DFT results

At the HSE06@PBE level, monoclinic Y$_4$SiO$_8$ (space group C2/m) shows a computed band gap of 5.15 eV.
At the hybrid DFT (HSE06) level, HfSi5CGe5 (space group P3m1) shows a computed band gap of 0.00 eV.
At the GW (G0W0 from HSE06) level, stishovite (SiO2) (space group P42/mnm) shows a computed band gap of 8.93 eV. Experimentally, it has an optical gap of 8.75 eV (single crystal, 290 K, optical absorption threshold).
At the BEEF-vdW level, trigonal GaAlPAs (space group P3m1) (+3% biaxial strain in the (0001) plane, other dimensions held) shows a computed band gap of 0.68 eV.
At the rev-vdW-DF2 level, monoclinic C$_6$H$_6$BFO$_2$ (space group P2$_1$/c) shows a computed band gap of 3.83 eV.
At the hybrid DFT (HSE06) level, InSn2TaO6 (space group Fm-3m) shows a computed band gap of 2.90 eV.
At the hybrid DFT (HSE06) level, rhombohedral LiLaO$_2$ (space group R$\bar{3}$m) shows a computed band gap of 5.45 eV.
At the hybrid DFT (HSE06) level, cubic VNi$_5$ (space group F$\bar{4}$3m) shows a computed band gap of 0.00 eV.
According to HISS, orthorhombic CoPt$_3$Ni$_4$ (space group Imm2) (+2% biaxial strain in the (100) plane, other dimensions held) has a computed band gap of 0.00 eV.
According to WC, monoclinic H$_4$CrO$_2$Cl$_2$ (space group C2/m) (spins 120° spiral) has a computed band gap of 0.99 eV.
According to hybrid DFT (HSE06), orthorhombic CaMg$_2$CdTe$_3$Se (space group Cmcm) has a computed band gap of 0.74 eV.
According to HISS, monoclinic ZrSnSSe$_3$ (space group Cm) (+1.6% biaxial strain in the (100) plane) (remark: doubtful) has a computed band gap of 0.57 eV.